crystal, symmetry, system, functional, remark, result, measured
Ta3S2, I4/mmm, on the lattice of V3S2, BEEF-vdW, -, DOS near EF (about ±0.2 eV) 0.575 states/eV per atom, -
Ti2Mo2S5Se3, P3m1, -, rVV10, -, mean atomic volume 20.2 A^3/atom, -
NbTiSi, I4/mmm, -, DFT-r2SCAN, -, enthalpy of formation -0.66 eV per atom, -
TiSiC2, R3m, -, HSEsol, -, computed direct band gap 2.207 eV, -
anatase-type ZrO2, -, -, HSE06+BSE, -, electron–hole binding energy of the lowest direct excitonic state 0.511 eV; energy of the first bright exciton 5.273 eV; n(589 nm) with excitonic effects 2.151, ZrO2 (phase not stated): refractive index 2.13
Ca5Mg3Si4, P-43m, -, DFT (LDA), doubtful, directional harmonic mean hole mass ⟨1/mh*⟩⁻¹ 7.646 mₑ, -
antiperovskite Er3InC, Pm-3m, -, DFT-HSE06, not the ground state, magnetic moment 1.81 μ_B/atom, -
trigonal Se, P3121, +1% uniaxial strain along [0001], r²SCAN+D3(BJ), -, mean atomic volume 27.0 A^3/atom, unstrained Se (P3121): volume 27.26 Å³/atom (diffraction)
Au2CdSiTe4, I-42m, -, PET-OMAD-S+D3(BJ) (machine-learned potential), -, enthalpy of formation 0.05 eV per atom, -
GeSi3O8, Cmmm, -, rVV10, -, computed direct band gap 3.226 eV, -
Zr2MoAu, P4/mmm, -, AM05, -, DOS near EF (about ±0.2 eV) 0.789 states/eV per atom; average Fermi velocity 3.976 10⁵ m/s, -
Pt3Cu5, R-3m, -, optB88-vdW, doubtful, DOS near EF (about ±0.2 eV) 0.456 states/eV per atom, -
MgNiP, I4/mmm, -, DFT-PBEsol, -, ρλ perpendicular to the c-axis 15.33 10⁻¹⁶ Ω m²; ρ0λ along c 32.18 10⁻¹⁶ Ω m²; isotropic Poisson ratio (VRH) 0.283; polycrystalline longitudinal sound velocity 6.494 km s⁻¹; aggregate shear-wave velocity VS 3.573 km s⁻¹; Debye temperature from elastic constants 493.6 K, -
In4NPAs2, Amm2, -, HISS, -, mean atomic volume 23.6 A^3/atom, -
ZnScS2, R-3m, -, DFT-PBEsol, -, Debye temperature from elastic constants 428.9 K, -
Ca4N2BrI, R-3m, -, r²SCANh, -, computed direct band gap 3.501 eV, -
Ga4Te3SSe2, Cm, -, PET-OMat-S (machine-learned potential), -, mean atomic volume 33.3 A^3/atom, -
Al5P3As2, Imm2, at 2 GPa, DFT-r2SCAN, -, mean atomic volume 20.9 A^3/atom, -
PtRh2Al4, Cmmm, -, DFT-HSE06, doubtful: it includes the strain energy of another functional's geometry, enthalpy of formation -1.16 eV per atom, -
ZrTi5Ga2N2, Amm2, -, DFT-PBEsol, -, bulk modulus K 162 GPa, -
Cd5STe4, R3m, +1.6% uniaxial strain along [1-100], DFT-PBEsol, -, mean atomic volume 32.3 A^3/atom, -
Cd3Be2SeTe4, I-4m2, -, CAM-B3LYP, -, mean atomic volume 28.6 A^3/atom, -
Y3Rh2Ag, P4/mmm, +0.75% biaxial strain in the (001) plane, DFT-PBEsol, -, lattice parameter along the a axis 3.437 Å; c 10.51 Å; ρ 7.762 g/cc; mean NN distance 2.962 Å; shortest Y–X distance (X in the first shell) 2.926 Å; maximum first-shell bond length around yttrium 3.437 Å, -
ScAgO, P4/nmm, on the lattice of LuAgO, DFT-r2SCAN, -, lowest optical phonon frequency at Γ (imaginary shown as negative) 22.48 cm^-1, -